First-principles data

formula & symmetry & theory & volume [Å³ per atom] & measured \\
\hline
imiterite Ag$_{2}$HgS$_{2}$ & - & HSE & 21.1 & volume = 20.34 Å³/atom (diffraction) \\
MoNi$_{4}$Pd$_{2}$Zn & P-4m2, No. 115 & r²SCAN & 12.5 & - \\
CoPt$_{7}$ & Fm-3m, No. 225 & MEAM (force field) & 14.7 & - \\
AgSn$_{5}$ & Cmmm, No. 65 & r²SCAN & 25.6 & - \\
Ni2SiO4 & Fd-3m & MACE-MPA-0 (machine-learned potential) & 9.6 & volume = 9.30 Å³/atom (293 K, diffraction) \\
Ti$_{2}$Pt$_{2}$GaSb & I-42d, No. 122 & GGA-PBEsol & 18.5 & - \\
Sr4Sb2O & I4mm & r²SCAN & 30.8 & - \\
Rh$_{5}$Ge$_{2}$Si & Pbam, No. 55 & r²SCAN & 13.8 & - \\
BaPt$_{4}$Al$_{4}$ & I4/m, No. 87 & GGA-PBEsol & 19.5 & - \\
BaCo$_{2}$B$_{2}$ & I4/mmm, No. 139 & MACE-MPA-0 (machine-learned potential) & 15.6 & - \\
ScPoBr & Pmmn & BEEF-vdW & 34.5 & - \\
In$_{4}$Al$_{2}$P$_{3}$Sb$_{3}$ & Cm, No. 8 & r²SCAN & 28.3 & - \\
AgPd$_{4}$Sn & R3, No. 146 & PET-MAD-S 1.6 (machine-learned potential) & 16.2 & - \\
NiPdAuZn$_{3}$ & I4/mmm, No. 139 & GGA-PBEsol & 13.5 & - \\
Y$_{4}$HfRh$_{5}$ & P4/mmm, No. 123 & r2SCAN+D3(BJ) & 19.1 & - \\
TaNb3Fe4Co4Ga4 & P-43m & GGA-PBEsol & 12.6 & - \\